Q: What does r²SCAN give for LaScSi (I4/mmm)?
A: The density is 4.57 g/cm^3, the energy relative to the most stable decomposition products is -28 meV atom⁻¹, the energy of cohesion is 4.91 eV/atom and the density of states at the Fermi energy is 0.55 per eV per atom.

Task: estimate the r²SCAN result for AgAsSe (Pnma).
Answer: bulk elastic modulus 49 GPa

Q: What does r²SCAN give for TiGeO$_{4}$ (Cmmm)?
A: The modulus of rigidity (G) is 133.6 GPa and the elastic modulus is 338 GPa.

Q: What does HSE give for ScInO$_{3}$ (R$\bar{3}$)?
A: The computed direct gap E$_{g}$^dir is 5.09 eV.

As measured, FeGe (cubic B20, P213) has a bulk modulus of 135 GPa (230 K, high-pressure synchrotron powder diffraction).
Task: estimate the r²SCAN result for monoclinic FeGe.
Answer: bulk elastic modulus 109 GPa

Q: What does r²SCAN give for Ti$_{3}$Zn$_{2}$Ga (Cmmm)?
A: The mean atomic volume is 15.5 Å³/atom.

Measurements on Sb2Te3 (R-3m) find a cohesive energy of 2.53 eV per atom (heats of formation). Measurements on Sb2Te3 (tetradymite, R-3m) find a density of 6.44 g/cm³.
Q: What does r²SCAN+rVV10 give for Sb$_{2}$Te$_{3}$ (Pnma)?
A: The density is 6.18 g/cm^3, the energy relative to the most stable decomposition products is 29 meV atom⁻¹ and the energy of cohesion is 2.72 eV/atom.

Q: What does r²SCAN give for ordered Zr$_{0.5}$Ti$_{0.5}$C (R$\bar{3}$m)?
A: The modulus of rigidity (G) is 175 GPa and the elastic modulus is 423 GPa.

Task: estimate the DD-r²SCANH with spin-orbit coupling result for wolframite-type MgWO4 (P2/c).
Answer: energy by which the lowest direct gap exceeds the band gap with the DD-r2SCANH functional 0.07 eV

Q: What does r²SCAN+DMFT at 600 K with a fixed double counting, paramagnetic give for TiFe14Ga (Cmmm)?
A: The gap in the paramagnetic DMFT spectral function is 0.0 eV, the largest equal-time local moment along one axis in DMFT is 2.49 μB and the largest long-lived local moment along one axis in paramagnetic DMFT is 2.09 μB.

Q: What does r²SCAN give for L12 Cu$_{3}$Au (Pm$\bar{3}$m)?
A: The density is 12.36 g/cm^3, the energy relative to the most stable decomposition products is -10 meV atom⁻¹, the energy of cohesion is 3.82 eV/atom and the density of states at the Fermi energy is 0.26 per eV per atom.

Q: What does HSE give for CdCr$_{2}$SeS$_{3}$ (Imm2)?
A: The total magnetic moment per atom is 0.86 Bohr magnetons per atom.